Simulation summary

We ran r²SCAN+rVV10 on Ba3TaSb3O (space group Pnma) and found that its mean atomic volume is 36.2 A^3/atom.

We ran r2SCAN meta-GGA on GeVO2 (space group R-3m) and found that its mean atomic volume is 11.9 A^3/atom.

When Li2BaMg2Si2 (space group R-3m) is calculated with rev-vdW-DF2, the mean atomic volume is 22.2 A^3/atom. Measurements on it find a volume of 22.52 Å³/atom (293 K, diffraction).

We ran r²SCAN+rVV10 on Sc3MgIn4 (space group I4/mmm) and found that its mean atomic volume is 21.8 A^3/atom.

We ran r2SCAN meta-GGA on YZr5O12 (space group P1) and found that its mean atomic volume is 11.8 A^3/atom.

We ran r2SCAN meta-GGA on Sc3Mg2Zr (space group P4/mmm) and found that its mean atomic volume is 23.7 A^3/atom.

When Ni34Re3O40 (space group I4/mmm) is calculated with r²SCAN+U, the mean atomic volume is 9.6 A^3/atom.

We ran r2SCAN meta-GGA on WAl12 (space group Im-3) and found that its mean atomic volume is 16.5 A^3/atom.